First-principles data

Sc4Y (110) (space group I4/m), 5.2 Å film by DFT-HSE06 => density of states within about 0.2 eV of the Fermi energy 1.466 states/eV per atom
CrMo5W2N8 (space group P3m1), P-for-N substitution (P_N) (site 2 of 8), 12.5% P by DFT-r2SCAN => a-axis length 2.856 Å, length of lattice vector c 23.24 Å, mean dopant–neighbour distance over the 6 closest atoms 2.380 Å, ΔV_atom/V_atom 4.848 %
lead chromate (space group I41/a) by mBJ => electron effective mass m* 1.56 m_e
pyrite-type SiN2, Ru-for-Si substitution (Ru_Si), 12.5% Ru by DFT-r2SCAN (remark: doubtful) => highest spin magnetic moment among all atomic sites 1.209 μB
Zn4MgO5 (space group R3m), N-for-O substitution (N_O) (site 2 of 5), 1 in 20 by MACE-MPA-0 (machine-learned potential) => substitution energy E_sub 4.07 eV
Zn2BeSe2Te (11-20) (space group P3m1), 8.0 Å film by DFT-HSE06 => theoretical direct band gap 2.994 eV
C40 NbSi2 (space group P6422) by SevenNet-0 (machine-learned potential) => V/N 14.8 Å^3/atom; vs experimental value: volume 14.60 Å³/atom (diffraction)
MgLa2Pt2Al3 (space group Cm), (010) surface, 6.5 Å film by DFT-r2SCAN => density of states within about 0.2 eV of the Fermi energy 0.682 states/eV per atom
Mo3V2Nb4 (10-10) (space group P-3m1), 7.8 Å film by DFT-PBEsol => electron work function 3.92 eV
GaTi2C MAX phase, Sb-for-Ga substitution (Sb_Ga), 1 in 8 by DFT-HSE06 => substitution energy E_sub -0.35 eV
epsilon-iron monosilicide, Ir-for-Fe substitution (Ir_Fe), 1 in 16 by DFT (LDA) (remark: doubtful: it includes the strain energy of another functional's geometry) => substitution energy E_sub 0.98 eV
WCaSr2N4 (space group Pmn21) by DFT-HSE06 => a-axis length 7.650 Å, length of lattice vector b 6.823 Å, length of lattice vector c 5.674 Å
AlAu6Pd2 (space group C2/m) by DFT-HSE06 => density of states within about 0.2 eV of the Fermi energy 0.245 states/eV per atom
Rh4Fe (101) (space group I4/mmm), 7.9 Å film by DFT-PBEsol (remark: not the ground state) => density of states within about 0.2 eV of the Fermi energy 1.473 states/eV per atom, electron spin polarization in an energy window around E_F 7.76 %, highest spin magnetic moment among all atomic sites 2.787 μB
Ti3AuAl2 (space group Cmmm), (100) surface, 5.8 Å film by DFT-HSE06 => density of states within about 0.2 eV of the Fermi energy 0.619 states/eV per atom
Hf2GeSiO8 (space group C2), neutral Hf vacancy (V_Hf) (site 1 of 2), 24-atom cell, from the pure elements by DFT-PBEsol (remark: doubtful: it relaxed to a cell whose proportions differ from the given one's by over 8%) => formation enthalpy 17.59 eV